Compound; Symmetry; System; Theory; Remark; Result; measured
W2NbTiN4; #38; O_{N} (next to 2 Nb, 1 Ti and 3 W), on 1 of 12 sublattice sites; DFT (r2SCAN); -; substitution energy E_sub -0.06 eV; -
AlCs6Sb3; #11; (010) face, slab thickness = 12.9 Å; DFT (r2SCAN); -; "mean nearest-neighbor separation 3.303 angstrom; geometric slab thickness excluding atomic radii 11.45 angstrom; minimum interatomic distance 2.630 angstrom"; -
KAs2; C2/m; Sr substituting for K, 1 in 12; optB88-vdW; doubtful: it includes the strain energy of another functional's geometry; substitution energy E_sub -0.20 eV; -
In2Al2PAs3; P-4m2; -; hybrid DFT (HSE06); -; "computed widest gap in the density of states around EF 1.675 eV; computed energy gap between occupied and unoccupied states 1.675 eV"; -
BiTeS2O; #129; (101) face, slab thickness = 11.3 Å; DFT (LDA); -; computed Eg 0.00 eV; -
Cu3Zr4; #139; -; EAM (force field); without LO-TO splitting; highest phonon wavenumber at q = 0 (without LO–TO splitting) 209 cm^-1; -
CrIn2ScO6; #146; -; DFT (r2SCAN); doubtful; orientationally averaged effective hole mass (harmonic average) 3.420 mₑ; -
Pt2SnS4Se2; #156; -; HSE06+D3(BJ); -; "computed widest gap in the density of states around EF 1.107 eV; computed energy gap between occupied and unoccupied states 1.107 eV"; -
Ta3W3Mo; Cm; Bi substituting for W (site 1 of 3), 1 in 12; PET-MAD-S 1.6 (machine-learned potential); -; substitution energy E_sub 2.84 eV; -
ordered InP0.5As0.5; #187; -; PET-MAD-S 1.6 (machine-learned potential); -; lowest ω_opt(Γ) (< 0 if imaginary) 67.70 cm^-1; -
Si8CGe7; #6; Ga_{Si} (site 3 of 8), on 1 of 16 sublattice sites; DFT (LDA); doubtful: it includes the strain energy of another functional's geometry; substitution energy E_sub 0.45 eV; -
Ga2PdCaGe; #107; (100) face, slab thickness = 6.2 Å; PBEsol+SOC; -; electron work function 4.00 eV; -
ScGeTaO6; #102; Ti_{Sc}, on 1 of 4 sublattice sites; r2SCAN+D3(BJ); -; substitution energy E_sub 1.58 eV; -
LaCoZn; P-62m; (10-10) surface, 6.1 Å film; SevenNet-l3i5 (machine-learned potential); -; surface energy γ 0.84 J/m2; -
cubic BP; -; -; DSH; -; "computed widest gap in the density of states around EF 1.970 eV; computed energy gap between occupied and unoccupied states 1.970 eV"; band gap = 2.0 eV (300 K)
dreyerite (VBiO4); -; Ru_{Bi}, on 1 of 6 sublattice sites; hybrid DFT (HSE06); -; "computed widest gap in the density of states around EF 2.448 eV; computed energy gap between occupied and unoccupied states 2.448 eV; net spin magnetization integrated over the cell 5 Bohr magnetons; maximum local spin moment 3.821 Bohr magnetons"; -
SnPbSe2; #160; 2D sheet, layer count 3; r2SCAN+rVV10; doubtful; electron work function 5.52 eV; -
Pb4SnSeTe4; R-3m; Ga substituting for Sn, 1 in 4; DFT (r2SCAN); -; "computed widest gap in the density of states around EF 0.472 eV; computed energy gap between occupied and unoccupied states 0.000 eV"; -
Sr2MgIr4Ge3; P-4m2; neutral H interstitial, 30-atom cell; r2SCAN+rVV10+SOC; -; electronic DOS in a window of about ±0.4 eV centered on the Fermi energy 0.359 states/eV per atom; -
Cu2CeSi2; -; (100) surface slab, roughly 8 Å in thickness, outermost Ce sites occupied by Y; DFT (PBEsol); -; "mean nearest-neighbor separation 2.465 angstrom; thickness between the outermost atoms 6.182 angstrom; distance from a substituted site to the nearest host atom in the film 2.979 angstrom"; -
Zn4Ag4Li; #139; -; MN15-L; -; computed Eg 0.00 eV; -
Rh5Sc2P2; #123; neutral P_{Rh} (14-fold site), supercell of 36 atoms; DFT (PBEsol); -; electronic DOS in a window of about ±0.4 eV centered on the Fermi energy 0.425 states/eV per atom; -
Cu7LaO12; #204; -; HSE12s; doubtful: the cells may be in different spin or electronic states, so their differences needn't come from the stated change; electronic DOS in a window of about ±0.4 eV centered on the Fermi energy 0.249 states/eV per atom; -
MnSrF6; #166; (11-20) face, slab thickness = 3.6 Å; PBEsol+DMFT; -; "largest lasting magnetic moment of any d shell in the paramagnetic regime 2.955 Bohr magnetons; max. d-shell μ_inst 3.106 Bohr magnetons"; -